Relaxed structures from a DFT study of interstitial K in BeO (P63mc)

They can include metastable forms and reference structures, such as a clean host or a free molecule. Learned potentials proposed many of the starting structures, and made any amorphous part.

A periodic cell (Be52KO52, charge +1), relaxed in r2SCAN with forces of up to 0.18 eV/Å left:
105
Lattice="6.7271 6.991 0 -2.6908 9.3213 0 4.0363 2.3303 8.741" pbc="T T T"
Be 1.372 3.931 0.011
Be 0.053 6.217 0.002
Be 1.384 8.552 0.01
Be -0.038 10.834 0.009
Be 2.65 10.908 0.022
Be 1.194 13.128 0.088
Be 4.205 13.119 0.079
K 5.457 6.576 0.34
O 0.024 6.218 1.648
O 2.757 6.214 1.635
O -1.379 8.523 1.644
O 5.393 10.88 1.645
O 1.372 3.895 1.664
O 4.033 3.892 1.682
O 1.37 8.548 1.654
O 6.708 8.545 1.656
O 4.072 8.558 1.652
O -0.013 10.855 1.661
O 2.68 10.905 1.655
O 4.055 13.217 1.668
Be 2.679 3.084 2.22
Be 1.376 5.449 2.183
Be 0.017 7.765 2.172
Be 2.732 7.771 2.184
Be -1.366 10.092 2.187
Be 1.345 10.101 2.191
Be 4.049 10.117 2.187
Be 6.738 10.112 2.183
Be 2.7 12.444 2.211
Be 5.415 12.415 2.204
Be 4.006 5.417 2.369
O 5.393 6.199 2.409
Be 5.381 7.848 2.403
Be 4.083 14.722 2.374
O 1.347 5.451 3.818
O 0.029 7.762 3.818
O 2.718 7.767 3.836
O 4.038 10.119 3.83
O 6.743 10.119 3.818
O 2.707 12.447 3.834
O 5.399 12.406 3.836
O 2.692 3.072 3.86
O 8.071 7.758 3.861
O 1.357 10.1 3.852
O 3.93 5.377 3.967
O 5.382 7.901 3.978
O 4.162 14.685 3.974
Be 5.391 6.212 4.224
Be 1.346 3.902 4.347
Be 1.371 8.524 4.318
Be 2.722 10.903 4.335
Be 6.733 13.181 4.334
Be 4.039 3.862 4.407
Be 2.668 6.213 4.418
Be 4.023 8.585 4.421
Be 6.734 8.602 4.389
Be 0.003 10.861 4.371
Be 5.397 10.87 4.368
Be 4.071 13.171 4.425
Be 5.43 15.519 4.38
O 4.094 3.882 6.004
O 5.414 6.233 6.013
O 1.345 8.508 5.976
O 6.714 8.595 6.015
O 2.754 10.893 5.98
O 5.397 10.875 6.027
O 8.051 10.905 5.961
O 6.72 13.173 5.993
O 5.433 15.526 6.022
O 2.686 6.223 6.054
O 9.434 8.501 6.114
O 4.016 8.564 6.058
O 4.052 13.183 6.06
Be 7.949 7.783 6.429
Be 1.503 10.089 6.397
Be 6.745 14.657 6.405
Be 2.7 3.252 6.524
Be 4.075 5.464 6.538
Be 5.375 7.769 6.536
Be 6.749 10.134 6.55
Be 4.02 14.743 6.543
Be 2.715 7.752 6.576
Be 4.078 10.104 6.565
Be 2.7 12.43 6.558
Be 5.38 12.411 6.566
Be 8.082 12.436 6.564
Be 6.733 16.386 7.667
O 1.496 9.864 8.024
O 9.407 10.705 7.985
O 7.966 7.565 8.061
O 6.697 5.378 8.222
O 4.12 5.559 8.207
O 2.761 7.741 8.224
O 5.42 7.802 8.207
O 4.082 10.111 8.218
O 6.789 10.119 8.207
O 2.638 12.392 8.213
O 5.378 12.442 8.22
O 7.998 12.587 8.213
O 6.726 14.862 8.178
Be 4.049 4.05 8.692
Be 6.737 8.553 8.721
Be 2.734 10.839 8.723
Be 8.067 11.052 8.706
Be 9.451 13.212 8.734

A periodic cell (Be52KO52, charge -1), relaxed in r2SCAN with forces of up to 0.19 eV/Å left:
105
Lattice="6.7271 6.991 0 -2.6908 9.3213 0 4.0363 2.3303 8.741" pbc="T T T"
Be 2.675 6.24 0.045
Be 1.392 8.556 0.03
Be 4.065 13.229 0.013
O 3.785 3.96 1.361
O 4.854 6.479 1.428
O -0.733 8.876 1.37
O 1.267 3.914 1.635
O -0.051 6.27 1.638
O 2.491 6.294 1.617
O 6.74 8.521 1.614
O 4.006 8.697 1.636
O 5.4 10.864 1.65
O 0.069 11.039 1.629
O 2.654 10.967 1.637
O 4.077 12.991 1.631
O 1.505 8.606 1.665
Be 2.463 12.585 1.742
Be 2.64 3.212 2.123
Be 0.156 7.843 2.121
Be 5.24 7.843 2.11
Be -1.175 10.217 2.098
K 4.135 15.282 2.106
Be 1.309 5.485 2.161
Be 2.731 7.755 2.169
Be 6.716 10.081 2.157
Be 1.381 10.155 2.164
Be 4.006 10.192 2.184
Be 5.416 12.399 2.18
Be 4.344 5.2 2.273
Be 3.259 13.517 3.098
O 2.727 3.14 3.799
O 1.331 5.45 3.833
O 5.396 7.721 3.791
O 8.093 7.73 3.787
O 0.01 7.781 3.814
O 2.694 7.793 3.848
O 1.371 10.134 3.833
O 4.064 10.094 3.845
O 6.755 10.072 3.81
O 3.958 5.502 3.933
O 5.442 12.399 3.874
O 2.865 12.389 4.143
O 4.016 14.567 4.196
Be 1.365 3.902 4.343
Be 4.048 8.53 4.349
Be 6.734 8.521 4.313
Be 0.029 10.899 4.34
Be 4.078 3.915 4.35
Be 2.656 6.248 4.37
Be 1.361 8.578 4.356
Be 2.732 10.848 4.424
Be 5.426 10.843 4.366
Be 6.756 13.212 4.364
Be 5.412 15.496 4.421
Be 5.321 6.191 4.453
Be 4.213 13.051 4.695
O 4.041 3.912 6.022
O 2.662 6.246 6.034
O 4.048 8.543 5.99
O 1.343 8.57 6.024
O 6.721 8.552 5.957
O 9.43 8.573 5.989
O 5.413 10.875 6.01
O 8.075 10.897 5.989
O 6.733 13.226 6.029
O 5.404 15.553 6.029
O 5.354 6.243 6.061
O 2.697 10.841 6.078
O 4.107 13.153 6.207
Be 2.699 3.148 6.521
Be 2.695 7.789 6.548
Be 8.065 7.805 6.491
Be 4.074 10.081 6.537
Be 6.75 10.095 6.542
Be 4.019 14.762 6.532
Be 4.01 5.46 6.559
Be 5.383 7.786 6.559
Be 1.343 10.115 6.596
Be 2.681 12.432 6.558
Be 5.442 12.399 6.638
Be 8.077 12.451 6.552
Be 6.742 14.779 6.561
O 6.667 5.455 8.127
O 8.019 7.81 8.069
O 4.115 10.083 8.135
O 9.409 10.168 8.137
O 4.01 5.465 8.2
O 2.697 7.796 8.186
O 5.367 7.782 8.185
O 6.756 10.125 8.178
O 5.408 12.437 8.242
O 2.678 12.492 8.158
O 8.063 12.475 8.194
O 6.713 14.799 8.201
O 8.076 17.138 8.274
Be 5.272 15.611 8.566
Be 4.027 3.903 8.702
Be 5.354 6.243 8.722
Be 4.044 8.569 8.73
Be 9.273 8.628 8.683
Be 8.068 10.92 8.733
Be 2.843 10.959 8.651
Be 6.728 13.227 8.74
Be 9.414 13.232 8.74
Be 4.04 13.251 8.714

A periodic cell (Be52KO52, charge -3), relaxed in r2SCAN with forces of up to 0.42 eV/Å left:
105
Lattice="6.7271 6.991 0 -2.6908 9.3213 0 4.0363 2.3303 8.741" pbc="T T T"
Be -0.086 6.22 0.02
Be 1.292 8.584 0.03
Be 4.039 8.558 0.003
Be -0.044 10.281 0.101
Be 4.519 13.56 0.093
K -2.214 9.033 0.429
O 1.352 3.864 1.661
O 4.036 3.883 1.654
O 0.05 6.123 1.73
O 2.683 6.201 1.664
O 5.322 6.203 1.684
O 1.464 8.549 1.742
O 4.062 8.556 1.668
O 6.721 8.606 1.684
O -0.007 10.827 1.715
O 2.686 10.882 1.662
O 5.355 10.899 1.663
O 4.053 13.248 1.709
Be -0.092 7.838 1.813
Be 2.698 3.085 2.138
Be 2.697 12.437 2.139
Be 1.356 5.418 2.213
Be 4.008 5.425 2.188
Be 2.709 7.746 2.206
Be 5.371 7.784 2.202
Be 1.361 10.072 2.23
Be 4.02 10.114 2.18
Be 6.721 10.135 2.185
Be 5.402 12.464 2.215
Be -1.321 10.167 2.416
Be 3.985 14.711 2.413
O 5.331 15.568 2.409
O 2.691 3.129 3.82
O 4.008 5.443 3.837
O 2.714 7.739 3.83
O 5.394 7.768 3.833
O 4.02 10.104 3.836
O 6.713 10.131 3.823
O 2.672 12.41 3.84
O 5.37 12.452 3.833
O 1.358 5.413 3.857
O 1.335 10.105 3.877
O 0.071 7.718 3.995
O 8.055 7.929 3.988
O 3.898 14.697 3.983
Be 5.419 15.515 4.192
Be 4.019 3.897 4.347
Be 4.026 8.514 4.331
Be 5.393 10.919 4.325
Be 1.342 3.889 4.374
Be 2.672 6.204 4.375
Be 5.336 6.216 4.435
Be 1.336 8.503 4.38
Be 6.692 8.597 4.429
Be 0.001 10.93 4.415
Be 2.661 10.881 4.391
Be 4.02 13.184 4.414
Be 6.744 13.225 4.393
O 4 8.492 5.913
O 5.418 10.923 5.902
O 3.995 3.924 5.966
O 2.659 6.204 6.005
O 5.333 6.238 6.045
O 1.358 8.523 5.99
O 6.657 8.581 6.049
O 9.381 8.6 6.01
O 8.056 10.878 6.016
O 4.075 13.21 5.998
O 6.737 13.18 6.027
O 5.363 15.567 5.999
O 2.672 10.894 6.061
Be 4.095 10.071 6.34
Be 2.674 3.134 6.543
Be 2.656 7.763 6.527
Be 8.017 7.757 6.532
Be 1.248 10.04 6.529
Be 5.396 12.441 6.541
Be 2.699 12.54 6.523
Be 4.008 5.475 6.553
Be 5.328 7.786 6.606
Be 6.695 10.123 6.595
Be 8.048 12.432 6.566
Be 4.048 14.787 6.611
Be 6.691 14.768 6.589
O 4.491 9.864 7.778
O 2.695 12.94 7.997
O 7.608 16.827 8
O 2.666 7.713 8.143
O 3.951 5.571 8.197
O 6.712 5.604 8.176
O 5.343 7.743 8.239
O 7.918 7.795 8.182
O 6.802 10.112 8.235
O 9.409 10.145 8.181
O 5.439 12.391 8.156
O 8.06 12.426 8.216
O 6.572 14.644 8.16
Be 9.208 8.438 8.643
Be 4.036 4.117 8.65
Be 5.412 6.234 8.725
Be 6.646 8.558 8.738
Be 3.474 10.402 8.65
Be 6.687 13.229 8.71
Be 9.347 13.254 8.739
Be 5.356 15.489 8.683

A periodic cell (Be52KO52, charge -2, net moment 1 μB), relaxed in r2SCAN with forces of up to 0.18 eV/Å left:
105
Lattice="6.7271 6.991 0 -2.6908 9.3213 0 4.0363 2.3303 8.741" pbc="T T T"
Be 2.677 6.248 0.047
Be 1.393 8.568 0.044
Be 2.701 10.925 0.003
Be 5.385 10.908 0.006
Be 4.043 13.223 0.085
O 3.687 4.073 1.265
O 4.845 6.485 1.411
O -0.749 8.857 1.386
O 1.256 3.914 1.644
O -0.024 6.269 1.642
O 2.473 6.325 1.613
O 6.739 8.524 1.612
O 4.007 8.709 1.636
O 0.051 11.048 1.605
O 2.66 10.96 1.608
O 1.501 8.628 1.681
O 5.403 10.866 1.655
O 4.141 13.02 1.676
Be 2.08 12.501 1.934
Be 0.158 7.842 2.131
Be 5.231 7.847 2.106
Be -1.177 10.215 2.093
K 4.108 15.325 2.142
Be 2.665 3.215 2.164
Be 4.317 5.214 2.228
Be 1.318 5.48 2.167
Be 2.728 7.771 2.173
Be 6.714 10.082 2.164
Be 1.382 10.19 2.182
Be 4.002 10.212 2.181
Be 5.449 12.404 2.195
Be 3.308 13.393 2.987
O 1.344 5.448 3.841
O 5.391 7.711 3.787
O 8.087 7.722 3.788
O 0.024 7.784 3.824
O 2.703 7.785 3.849
O 1.371 10.13 3.848
O 4.064 10.08 3.847
O 6.725 10.068 3.818
O 2.605 3.109 3.857
Be 4.155 3.79 3.917
O 3.976 5.481 3.888
O 5.481 12.399 3.889
O 2.97 12.367 4.199
O 4.038 14.573 4.19
Be 6.727 8.515 4.308
Be 1.334 3.9 4.373
Be 5.327 6.149 4.44
Be 2.681 6.22 4.364
Be 4.054 8.522 4.352
Be 1.372 8.575 4.366
Be 2.745 10.846 4.442
Be 5.416 10.847 4.372
Be 0.017 10.9 4.358
Be 6.777 13.215 4.372
Be 5.415 15.495 4.421
Be 4.245 13.089 4.706
O 2.679 6.239 6.032
O 5.354 6.241 6.045
O 4.051 8.54 5.999
O 1.353 8.568 6.03
O 6.717 8.556 5.953
O 9.44 8.567 6
O 5.409 10.875 6.019
O 8.061 10.904 6.013
O 6.748 13.23 6.037
O 5.416 15.56 6.029
O 4.055 3.905 6.065
O 2.699 10.828 6.097
O 4.133 13.165 6.227
Be 2.728 3.165 6.504
Be 4.022 5.421 6.545
Be 8.071 7.819 6.473
Be 4.073 10.082 6.548
Be 2.672 12.446 6.539
Be 4.02 14.763 6.516
Be 2.698 7.782 6.558
Be 5.385 7.778 6.555
Be 1.347 10.111 6.616
Be 6.746 10.099 6.55
Be 5.453 12.403 6.647
Be 8.089 12.453 6.556
Be 6.754 14.783 6.569
O 8.021 7.839 8.039
O 6.663 5.454 8.101
O 4.119 10.081 8.147
O 9.405 10.178 8.144
O 4.017 5.477 8.208
O 2.696 7.8 8.198
O 5.373 7.783 8.184
O 6.749 10.134 8.186
O 5.417 12.439 8.248
O 2.687 12.483 8.164
O 8.073 12.484 8.195
O 6.715 14.811 8.194
O 8.073 17.137 8.293
Be 5.28 15.63 8.514
Be 4.032 3.909 8.691
Be 5.365 6.242 8.733
Be 4.047 8.566 8.74
Be 9.276 8.638 8.668
Be 8.069 10.93 8.729
Be 2.839 10.954 8.662
Be 4.038 13.256 8.696

A periodic cell (Be52KO52, net moment 1 μB), relaxed in r2SCAN with forces of up to 0.21 eV/Å left:
105
Lattice="6.7271 6.991 0 -2.6908 9.3213 0 4.0363 2.3303 8.741" pbc="T T T"
Be 1.374 3.932 0.003
Be 1.389 8.544 0.002
Be -0.043 10.822 0
Be 2.646 10.911 0.036
Be 1.174 13.098 0.111
Be 4.232 13.085 0.116
K 5.456 6.62 0.27
O 0.02 6.215 1.646
O 2.744 6.212 1.641
O -1.374 8.521 1.648
O 1.371 8.541 1.648
O 6.71 8.547 1.641
O 4.081 8.556 1.641
O 1.365 3.899 1.659
O 4.027 3.879 1.701
O -0.015 10.857 1.652
O 2.682 10.883 1.673
O 5.394 10.875 1.652
O 4.065 13.192 1.698
Be 2.672 3.09 2.216
Be 1.37 5.454 2.188
Be 0.016 7.764 2.172
Be 2.738 7.768 2.172
Be -1.365 10.089 2.181
Be 1.341 10.095 2.191
Be 4.046 10.109 2.197
Be 6.737 10.106 2.186
Be 2.698 12.423 2.224
Be 5.423 12.409 2.225
O 5.388 6.2 2.343
Be 4.007 5.417 2.351
Be 5.39 7.838 2.389
Be 4.073 14.715 2.35
O 2.682 3.109 3.829
O 1.341 5.47 3.821
O 0.027 7.77 3.803
O 2.741 7.765 3.808
O 8.073 7.763 3.832
O 1.346 10.102 3.829
O 4.038 10.116 3.841
O 6.741 10.113 3.823
O 2.702 12.426 3.845
O 3.941 5.388 3.95
O 5.406 12.406 3.853
O 4.133 14.67 3.939
O 5.4 7.888 3.967
Be 5.392 6.208 4.231
Be 1.336 3.921 4.344
Be 1.388 8.526 4.304
Be 4.041 3.87 4.395
Be 2.674 6.221 4.411
Be 4.039 8.579 4.42
Be 6.76 8.585 4.413
Be -0.001 10.899 4.363
Be 2.696 10.878 4.371
Be 5.398 10.868 4.384
Be 4.061 13.162 4.426
Be 6.731 13.215 4.369
Be 5.403 15.516 4.357
O 1.434 8.479 5.905
O 5.335 15.493 5.947
O 4.103 3.912 5.987
O 2.697 6.221 6.045
O 5.403 6.234 6.003
O 6.774 8.572 6.035
O 9.429 8.673 5.996
O 2.698 10.856 6.009
O 5.395 10.876 6.034
O 8.026 10.955 5.951
O 6.712 13.249 6.018
O 4.055 8.557 6.052
O 4.033 13.161 6.057
Be 6.739 14.836 6.43
Be 2.69 3.282 6.474
Be 4.076 5.47 6.532
Be 8.107 7.726 6.478
Be 5.422 7.77 6.533
Be 1.341 10.029 6.457
Be 6.762 10.119 6.543
Be 2.675 12.4 6.548
Be 4.012 14.738 6.518
Be 2.733 7.757 6.551
Be 4.052 10.102 6.562
Be 5.39 12.436 6.564
Be 8.058 12.485 6.559
O 9.408 10.747 7.949
Be 6.747 16.327 7.857
O 7.945 7.546 8.145
O 1.535 9.843 8.125
O 6.684 5.361 8.217
O 4.125 5.565 8.205
O 2.774 7.726 8.218
O 5.422 7.799 8.207
O 4.094 10.102 8.218
O 6.8 10.114 8.207
O 2.63 12.382 8.211
O 5.377 12.432 8.223
O 7.994 12.595 8.218
O 6.716 14.811 8.292
Be 4.054 4.057 8.671
Be 4.093 8.541 8.735
Be 6.745 8.535 8.725
Be 2.735 10.817 8.729
Be 8.069 11.065 8.686
Be 9.452 13.207 8.731

A periodic cell (Be52KO52, charge -5), relaxed in r2SCAN with forces of up to 0.41 eV/Å left:
105
Lattice="6.7271 6.991 0 -2.6908 9.3213 0 4.0363 2.3303 8.741" pbc="T T T"
Be -0.015 6.182 0.034
Be 1.233 8.569 0.026
Be 4.081 8.573 0.012
Be 5.316 10.906 0.021
Be 4.578 13.6 0.025
K -2.191 9.013 0.43
O 4.02 3.888 1.637
Be -0.169 7.815 1.59
O 1.345 3.835 1.677
O 0.049 6.106 1.729
O 2.665 6.204 1.667
O 5.315 6.213 1.706
O 1.422 8.527 1.691
O 4.057 8.558 1.682
O 6.709 8.595 1.7
O -0.033 10.798 1.671
O 2.675 10.88 1.658
O 5.353 10.888 1.683
O 4.074 13.261 1.693
Be 2.691 3.056 2.128
Be 2.699 12.463 2.1
Be 1.351 5.41 2.215
Be 3.997 5.433 2.179
Be 2.677 7.754 2.197
Be 5.364 7.781 2.217
Be 1.315 10.047 2.196
Be 4.011 10.111 2.187
Be 6.713 10.118 2.21
Be 5.4 12.462 2.217
Be -1.316 10.139 2.406
Be 4.001 14.718 2.403
O 5.377 15.533 2.383
O 2.679 3.131 3.802
O 3.993 5.463 3.83
O 2.702 7.763 3.831
O 5.375 7.78 3.849
O 1.292 10.098 3.82
O 4.006 10.113 3.814
O 6.692 10.137 3.85
O 2.666 12.472 3.754
O 5.363 12.456 3.844
O 1.351 5.423 3.858
O 8.03 7.912 3.968
O 3.905 14.725 3.974
O 0.069 7.739 4.084
Be 5.434 15.525 4.223
Be 4.003 3.907 4.333
Be 2.608 10.925 4.299
Be 1.331 3.898 4.392
Be 2.661 6.229 4.383
Be 5.33 6.227 4.438
Be 1.328 8.547 4.432
Be 4.01 8.55 4.366
Be 5.347 10.915 4.378
Be 4.007 13.2 4.404
Be 6.739 13.244 4.42
Be 6.683 8.596 4.452
Be -0.019 10.926 4.465
O 2.556 11.061 5.807
O 3.959 3.967 5.939
O 4.01 8.499 5.944
O 2.66 6.222 6.008
O 5.33 6.236 6.041
O 1.42 8.553 6.037
O 9.245 8.682 5.997
O 5.368 10.929 5.954
O 8.025 10.925 6.015
O 4.071 13.237 5.986
O 6.731 13.195 6.045
O 5.362 15.588 6.017
O 6.632 8.58 6.057
Be 2.648 3.135 6.523
Be 8.046 7.794 6.54
Be 5.383 12.443 6.546
Be 2.673 12.519 6.491
Be 4.001 5.474 6.553
Be 2.687 7.783 6.569
Be 5.328 7.797 6.644
Be 4.01 10.076 6.589
Be 6.665 10.121 6.637
Be 8.04 12.45 6.57
Be 4.056 14.789 6.612
Be 6.728 14.836 6.604
Be 1.848 9.996 6.849
O 4.797 9.667 7.907
O 2.645 12.982 7.964
O 7.521 16.826 8.021
O 3.931 5.549 8.207
O 6.744 5.552 8.175
O 2.687 7.666 8.187
O 7.89 7.787 8.2
O 6.939 10.11 8.233
O 9.429 10.159 8.183
O 5.469 12.39 8.154
O 8.071 12.435 8.224
O 6.582 14.637 8.167
O 5.375 7.596 8.267
Be 3.454 10.311 8.382
Be 4.016 4.093 8.635
Be 9.188 8.456 8.608
Be 5.429 6.139 8.728
Be 6.622 8.565 8.715
Be 3.956 12.514 8.707
Be 6.691 13.225 8.709
Be 5.364 15.496 8.666

A periodic cell (Be52KO52, charge -4, net moment 1 μB), relaxed in r2SCAN with forces of up to 0.40 eV/Å left:
105
Lattice="6.7271 6.991 0 -2.6908 9.3213 0 4.0363 2.3303 8.741" pbc="T T T"
Be -0.05 6.233 0.014
Be 1.301 8.562 0.024
Be 4.069 8.569 0.017
Be -0.062 10.197 0.028
Be 5.313 10.93 0.007
Be 4.578 13.612 0.03
K -2.202 9.034 0.42
Be -0.129 7.847 1.645
O 1.351 3.849 1.675
O 4.035 3.884 1.651
O 0.049 6.125 1.723
O 2.678 6.2 1.672
O 5.316 6.208 1.699
O 1.456 8.54 1.72
O 4.066 8.56 1.682
O 6.714 8.605 1.7
O -0.015 10.809 1.694
O 2.686 10.885 1.66
O 5.356 10.903 1.672
O 4.069 13.267 1.692
Be 2.698 3.066 2.127
Be 2.708 12.451 2.12
Be 1.348 5.418 2.211
Be 4.002 5.424 2.193
Be 2.698 7.748 2.206
Be 5.371 7.785 2.216
Be 1.345 10.06 2.208
Be 4.02 10.118 2.183
Be 6.717 10.132 2.2
Be 5.403 12.476 2.209
Be -1.315 10.154 2.408
Be 4 14.717 2.408
O 5.365 15.549 2.4
O 2.688 3.124 3.817
O 4.002 5.447 3.842
O 2.708 7.746 3.834
O 5.384 7.774 3.849
O 1.319 10.099 3.848
O 4.017 10.106 3.821
O 6.704 10.134 3.839
O 2.671 12.432 3.808
O 5.366 12.456 3.834
O 1.353 5.412 3.858
O 0.064 7.721 4.049
O 8.047 7.921 3.983
O 3.901 14.709 3.98
Be 5.427 15.51 4.197
Be 4.016 3.896 4.348
Be 5.372 10.92 4.345
Be 1.337 3.889 4.384
Be 2.664 6.21 4.38
Be 5.333 6.221 4.443
Be 1.326 8.511 4.391
Be 4.014 8.534 4.355
Be 6.688 8.596 4.442
Be -0.002 10.923 4.418
Be 2.649 10.892 4.351
Be 4.015 13.19 4.415
Be 6.739 13.229 4.403
O 3.983 8.508 5.933
O 2.627 10.93 5.946
O 5.393 10.932 5.917
O 3.984 3.93 5.962
O 2.654 6.211 6.006
O 5.325 6.242 6.048
O 1.359 8.538 6.006
O 9.372 8.603 6.01
O 8.047 10.88 6.021
O 4.068 13.216 6.001
O 6.734 13.175 6.035
O 5.355 15.575 6.013
O 6.652 8.581 6.057
Be 2.67 3.134 6.544
Be 2.654 7.778 6.542
Be 8.018 7.763 6.547
Be 4.041 10.102 6.462
Be 5.389 12.438 6.549
Be 2.698 12.51 6.545
Be 4.004 5.473 6.56
Be 5.318 7.802 6.637
Be 1.286 10.061 6.566
Be 6.668 10.117 6.629
Be 8.045 12.433 6.572
Be 4.044 14.786 6.62
Be 6.692 14.775 6.59
O 4.7 9.749 7.809
O 2.662 12.994 8.001
O 7.549 16.827 8.019
O 3.936 5.572 8.205
O 6.729 5.59 8.177
O 2.673 7.701 8.15
O 7.908 7.794 8.194
O 9.419 10.153 8.184
O 5.469 12.386 8.157
O 8.07 12.431 8.22
O 6.57 14.636 8.157
O 5.365 7.672 8.265
O 6.882 10.111 8.254
Be 3.498 10.4 8.47
Be 4.025 4.118 8.66
Be 5.421 6.19 8.731
Be 9.196 8.445 8.661
Be 6.643 8.554 8.739
Be 6.693 13.228 8.71
Be 5.363 15.488 8.677

A periodic cell (Be52KO52, net moment 1 μB), relaxed in r2SCAN with forces of up to 0.23 eV/Å left:
105
Lattice="6.7271 6.991 0 -2.6908 9.3213 0 4.0363 2.3303 8.741" pbc="T T T"
Be 0.033 6.194 0.015
Be 2.704 6.203 0.025
Be 1.344 8.533 0.008
Be 5.421 10.847 0.027
Be 2.723 10.866 0.024
Be 1.385 13.202 0.02
Be 5.401 6.21 0.061
Be 4.021 8.539 0.068
Be 4.068 13.164 0.05
Be -0.026 1.558 0.205
Be -1.325 8.483 0.192
O -1.346 10.076 0.188
Be 0.08 10.895 0.207
O 1.355 3.87 1.636
O 1.361 8.509 1.643
O 4.083 3.891 1.663
O 0.053 6.187 1.651
O 2.72 6.198 1.666
O 5.41 6.221 1.685
O 4.029 8.528 1.694
O 2.739 10.866 1.668
O 5.405 10.866 1.656
O 4.079 13.185 1.664
O -1.302 8.418 1.791
O 6.647 8.595 1.811
O 0.134 10.925 1.78
Be -1.325 10.085 2.06
Be 2.711 3.15 2.183
Be 1.381 5.415 2.196
Be 4.072 5.436 2.201
Be 0.043 7.715 2.247
Be 2.7 7.744 2.211
Be 1.412 10.047 2.184
Be 4.072 10.086 2.205
Be 2.749 12.429 2.2
Be 5.435 12.409 2.179
Be 4.056 14.742 2.231
Be 5.372 7.763 2.271
Be 6.731 10.118 2.253
O 2.62 3.17 3.764
O 1.391 5.432 3.847
O 4.077 5.422 3.839
O 8.128 7.798 3.839
O 1.384 9.963 3.766
O 4.055 10.08 3.845
O 5.476 12.398 3.787
O 2.822 12.473 3.836
O 4.07 14.821 3.822
O 0.04 7.731 3.882
O 2.726 7.732 3.862
O 5.395 7.752 3.898
O 6.726 10.109 3.888
Be 0.087 10.907 4.179
Be 4.017 3.845 4.294
Be 2.665 10.838 4.3
Be 4.207 13.28 4.312
Be 1.33 3.895 4.387
Be 2.738 6.186 4.381
Be 5.418 6.191 4.388
Be 1.38 8.484 4.39
Be 4.06 8.527 4.397
Be 6.771 8.539 4.374
Be 5.38 10.882 4.374
Be 6.784 13.186 4.393
Be 5.439 15.581 4.367
Be 1.352 11.638 5.662
O 4.62 13.511 5.788
O 3.767 3.89 5.955
O 5.437 6.144 6.048
O 2.747 6.2 6.043
O 6.746 8.549 6.049
O 2.577 10.611 5.96
O 5.333 10.902 6.039
O 6.903 13.183 6.048
O 5.509 15.675 6.044
O 1.377 8.451 6.056
O 4.073 8.507 6.05
O 7.998 10.874 6.061
O 9.475 8.581 6.163
Be 5.554 12.484 6.519
Be 4.224 14.849 6.508
Be 4.04 5.416 6.562
Be 2.738 7.721 6.583
Be 5.417 7.732 6.564
Be 8.1 7.818 6.6
Be 4.017 10.046 6.561
Be 6.675 10.098 6.575
Be 8.144 12.42 6.597
Be 6.767 14.726 6.566
Be 1.356 9.877 6.694
Be 9.251 10.182 6.696
K 3.053 12.616 6.849
O 4.075 5.374 8.219
O 6.774 5.406 8.218
O 2.725 7.739 8.232
O 5.409 7.744 8.21
O 8.096 7.776 8.247
O 4.021 10.101 8.217
O 6.724 10.09 8.226
O 5.392 12.433 8.221
O 8.108 12.408 8.245
O 6.758 14.742 8.227
O 9.422 10.107 8.288
O 8.101 17.062 8.28
Be 5.409 6.187 8.74

A periodic cell (Be52KO52, charge -1), relaxed in r2SCAN with forces of up to 0.24 eV/Å left:
105
Lattice="6.7271 6.991 0 -2.6908 9.3213 0 4.0363 2.3303 8.741" pbc="T T T"
Be 4.029 8.592 0.012
Be 1.221 13.218 0.011
Be 0.055 4.616 1.31
O 3.434 13.533 1.382
O 0.325 6.238 1.618
O 5.502 10.592 1.63
O 2.695 10.933 1.648
O 3.827 3.889 1.673
O 2.743 6.242 1.661
O 5.29 6.35 1.653
O -1.372 8.453 1.653
O 6.755 8.459 1.671
O 1.344 8.582 1.658
O 4.003 8.575 1.671
O -0.032 10.863 1.659
O 1.269 3.886 1.952
Be 2.506 12.507 2.111
Be 3.873 14.85 2.119
Be 2.599 3.078 2.231
Be 4.022 5.455 2.175
Be 0.051 7.744 2.165
Be 2.687 7.796 2.173
Be 5.336 7.812 2.194
Be -1.335 10.019 2.175
Be 1.343 10.123 2.167
Be 4.046 10.098 2.169
Be 1.524 5.514 2.35
Be 6.725 9.889 2.353
K 5.041 12.65 2.41
O 4.014 5.43 3.836
O -0.029 7.729 3.841
O 8.061 7.728 3.826
O 2.67 7.782 3.829
O 5.363 7.784 3.845
O 1.336 10.107 3.823
O 4.037 10.126 3.841
O 2.688 12.447 3.815
O 3.994 14.725 3.817
O 2.667 3.075 3.876
O 1.352 5.461 3.939
O 6.692 10.066 3.942
Be 5.354 6.214 4.35
Be 1.331 3.877 4.421
Be 4.012 3.857 4.357
Be 2.694 6.244 4.41
Be 6.732 8.514 4.399
Be 1.312 8.551 4.353
Be 4.005 8.565 4.369
Be -0.022 10.857 4.372
Be 2.686 10.89 4.36
Be 5.344 15.499 4.357
O 5.376 12.409 4.496
Be 6.745 13.208 4.547
Be 5.362 10.832 4.553
Be 3.973 13.218 4.559
O 4.002 3.831 5.968
O 2.686 6.234 6.016
O 5.351 6.226 5.971
O 3.984 8.548 5.994
O 6.757 8.542 5.989
O 9.382 8.538 6.002
O 1.28 8.581 5.976
O 2.681 10.882 6.005
O 5.326 15.526 6.003
O 8.05 10.887 6.057
O 3.923 13.255 6.149
O 6.788 13.25 6.146
O 5.361 10.767 6.165
Be 5.383 7.808 6.448
Be 4.009 5.385 6.454
Be 2.611 7.799 6.538
Be 1.318 10.128 6.521
Be 5.363 12.422 6.499
Be 2.657 3.101 6.554
Be 8.056 7.754 6.557
Be 3.999 10.065 6.622
Be 6.728 10.077 6.616
Be 2.64 12.413 6.604
Be 8.089 12.45 6.63
Be 3.969 14.79 6.612
Be 6.673 14.778 6.571
O 4 5.253 8.004
O 5.496 7.873 7.998
O 2.48 7.866 8.13
O 8.018 17.167 8.128
O 6.597 5.488 8.241
O 8.06 7.774 8.205
O 3.999 10.067 8.231
O 6.736 10.121 8.246
O 9.378 10.102 8.2
O 2.664 12.378 8.234
O 5.343 12.441 8.219
O 8.073 12.447 8.234
O 6.573 14.765 8.161
Be 5.102 6.355 8.495
Be 7.871 15.624 8.64
Be 4.018 3.836 8.72
Be 2.887 6.285 8.686
Be 4.066 8.322 8.686
Be 6.733 8.572 8.719
Be 9.376 8.572 8.731
Be 2.669 10.817 8.728
Be 5.343 10.878 8.722
Be 3.984 13.226 8.727
Be 6.712 13.223 8.705
